DFT results

| Crystal | Symmetry | Functional | Result | measured |
|---|---|---|---|---|
| Sc6Ni16P7 | Fm-3m | DFT-r2SCAN | net magnetic moment μ 0.00 Bohr magnetons per atom | - |
| TlFeO2 | I-42d, No. 122 | DFT-HSE06 | calculated band gap 3.23 eV | - |
| BaSi2O5 | Pmn2_1, No. 31 | G0W0 from r2SCAN, before the exciton | calculated Eg (G0W0, no excitonic correction) 7.94 eV | - |
| KSbS2 | Cc, No. 9 | r2SCAN+rVV10 | net magnetic moment μ 0.00 Bohr magnetons per atom | - |
| AuMo3S6 | P-6m2 | r2SCAN+rVV10 | enthalpy of formation -0.81 eV per atom | - |
| NaBaVO4 | P3, No. 143 | r2SCANh | calculated band gap 5.38 eV | - |
| NaFeF4 | P-3, No. 147 | DFT-r2SCAN | cell volume per atom 13.0 Å3/atom | NaFeF4 (P21/c): volume 12.99 Å³/atom (diffraction) |
| Mn7Ga | Im-3m, No. 229 | DFT-r2SCAN | enthalpy of formation -0.06 eV per atom | - |